crystal & symmetry & case & theory & remark & calculated E$_g$ [eV] & measured \\
\hline
Ru$_5$Cu & P$\bar{6}$m2 & - & HISS+SOC & - & 0.00 & - \\
ordered W$_{0.5}$Mo$_{0.5}$S$_2$ & P$\bar{6}$m2 & ε = -3% along [11$\bar{2}$0], all other strain components zero & revPBE0 & - & 2.13 & unstrained W0.5Mo0.5S2 (alloy, P63/mmc): band gap = 1.4 eV (photoluminescence at ambient conditions) \\
ScInSe$_2$ & P6$_3$/mmc & under biaxial strain of +2% in the (0001) plane & GW (G0W0@HSE06) & - & 0.61 & - \\
TiPdAl & P6$_3$/mmc & - & PBEsol+DMFT & - & 0.00 & - \\
Ba2GeO4 & Ama2 & - & mBEEF & - & 4.50 & - \\
NiAu$_2$Zn & P4/mmm & - & vdW-DF-C09 & - & 0.00 & - \\
hexagonal Sb$_2$Te & P$\bar{3}$m1 & under biaxial strain of +1.5% in the (10$\bar{1}$0) plane & DFT (LDA) & - & 0.00 & - \\
VNb2Mn3 & P4/mmm & - & DFT-HSE06 & - & 0.00 & - \\
Ta$_2$W$_3$Ti$_4$ & P$\bar{3}$m1 & - & DFT-HSE06 & - & 0.00 & - \\
β-GaSe & P63/mmc & - & HSE06+D3 & - & 1.95 & band gap = 2.0 eV \\
Zr$_5$Zn & P$\bar{6}$2m & +0.75% [1$\bar{1}$00]/[11$\bar{2}$0] shear strain & DFT-PBEsol & - & 0.00 & - \\
GaSi$_5$ & P$\bar{6}$m2 & with the lattice vectors of GaAl$_5$ & DFT (LDA) & - & 0.00 & - \\
ordered SnS$_{0.5}$Se$_{0.5}$ & R$\bar{3}$m & with the lattice vectors of Pb$_2$SSe & DFT (LDA) & - & 0.00 & - \\
Sr$_2$Au$_2$HfSe$_5$ & C2/m & - & Hartree-Fock & - & 6.23 & - \\
Y$_2$SSe$_2$ & C2/m & with the lattice vectors of Sc$_2$SSe$_2$ & DFT (LDA) & doubtful: the gap is so narrow that the bands may be crossed or inverted & 0.03 & - \\
NbNi$_3$ & Fmmm & - & DFT-PBEsol & - & 0.00 & - \\